Ni2GeSi [Pmc21]; revTPSS (remark: doubtful: it includes the strain energy of another functional's geometry); formation energy -0.47 eV/atom
MnAu6Ag2 [C2/m]; PET-OMat-S (machine-learned potential); formation energy -0.09 eV/atom
Al2C5Mo2W [R3m, rhombohedral]; PET-OMAD-S (machine-learned potential); volume 10.0 Å³/atom
LiNbO3-type FeO3Ti; DFT (PBEsol); formation energy -2.27 eV/atom; vs observed: FeO3Ti (ilmenite, R-3): formation enthalpy -1231.9 kJ/mol (298 K, internally consistent dataset, optimised value)
Fe3NbTa2 [P4/mmm, tetragonal]; HSE06 hybrid DFT; calculated band gap 0.00 eV
Bi2O6W [Aea2, orthorhombic], under biaxial strain of -1.5% in the (001) plane; DFT (PBEsol); calculated band gap 1.88 eV
BiIn2Ni3 [P6/mmm, hexagonal], under biaxial strain of +2.25% in the (0001) plane; LDA (VWN); density of states within about 0.2 eV of the Fermi level 0.754 states/eV per atom
GeMn3 [P6_3/mmc, hexagonal], pressurized to 12 GPa; r2SCAN meta-GGA; density of states within about 0.2 eV of the Fermi level 0.667 states/eV per atom; spin polarisation near the Fermi level -23.06 %; largest spin moment on one atom 1.794 μB; vs observed: GeMn3 (hexagonal, breathing kagome, P63/mmc) at ambient pressure: ordered moment 2.2 μB (for Mn, 10 K, polarized neutron diffraction)